First-principles data

compound; space group; system; method; remark; result; measured
Al3AsSb2; No. 186; neutral Al monovacancy (V_Al) (next to 3 As and 1 Sb), 48-atom cell; r2SCAN+D4; doubtful: the moment doesn't fit the electron count, so bands are partly filled on this k-mesh; "net magnetic moment of the simulation cell (spin only) 1.533 μ_B; largest local magnetic moment (spin contribution) 0.272 μ_B"; -
BaSnBi2; Cmcm; (010) surface, 12.3 Å film; HSE; -; theoretical bandgap 0.00 eV; -
La2O(110) slab; No. 123; 10.2 Å film; BEEF-vdW; doubtful: it includes the strain energy of another functional's geometry; surface energy per unit area 0.72 J m⁻²; -
Zn2Cd2S3Se; No. 160; Sb dopant on a Cd site (Sb_Cd) (site 1 of 2), 1 in 8; DFT-LDA; doubtful: the moment doesn't fit the electron count, so bands are partly filled on this k-mesh; "net magnetic moment of the simulation cell (spin only) 0.779 μ_B; largest local magnetic moment (spin contribution) 0.163 μ_B"; -
In2GaP2As; P-3m1; (11-20) surface, 9.5 Å film; PET-OMat-S (machine-learned potential); -; surface energy per unit area 0.31 J m⁻²; -
GaTaOCl4; No. 5; two-dimensional structure, 3 layers; r²SCAN; -; directional harmonic mean hole mass ⟨1/mh*⟩⁻¹ 0.652 m0; -
M-yttrium orthotantalate; No. 15; -; HSE; -; "theoretical maximum gap around the Fermi energy 5.736 eV; theoretical energy separation between the highest filled and lowest empty states 5.736 eV"; band gap 5.0 eV (transmittance)
GaAlSeSTe; No. 9; -; r²SCAN; -; electron band mass 0.41 m0; -
AlPd2Ba; No. 166; neutral Pd-on-Al antisite (Pd_Al), 52-atom cell, from the pure elements; MS0; doubtful: it includes the strain energy of another functional's geometry; E_f 1.08 eV; -
Sc3MnNi2; P4/mmm; -; MACE-MPA-0 (machine-learned potential); -; "GH 36.95 GPa; Young's modulus (Voigt–Reuss–Hill average) 93.83 GPa; elastic constant C11 131.5 GPa; elastic constant C12 50.59 GPa; elastic constant C13 45.83 GPa; elastic constant C33 81.82 GPa"; -
CuZrGe(001) slab; No. 129; 6.7 Å film; r²SCAN; -; electronic density of states near the Fermi level (within about 0.2 eV) 0.842 states/eV per atom; -
Pd9CuZn2; P4/mmm; Al substituting for Zn, 1 in 8; GGA-PBEsol; -; electronic density of states near the Fermi level (within about 0.4 eV) 0.841 states/eV per atom; -
Ga2Zn2YSr; No. 12; La dopant on a Sr site (La_Sr), 1 in 4; HSE; -; electronic density of states near the Fermi level (within about 0.4 eV) 0.338 states/eV per atom; -
ZnCa2TeO6; No. 146; Sb dopant on a Ca site (Sb_Ca) (site 1 of 2), 1 in 6; GGA-PBEsol; doubtful; substitution energy E_sub 5.48 eV; -
CsCl-type InPd; -; Ta dopant on an In site (Ta_In), 1 in 16; optB86b-vdW; -; electronic density of states near the Fermi level (within about 0.4 eV) 0.445 states/eV per atom; -
AlCuSeTe; No. 9; P dopant on a Te site (P_Te), 1 in 10; HSE; doubtful: it includes the strain energy of another functional's geometry; substitution energy E_sub 1.27 eV; -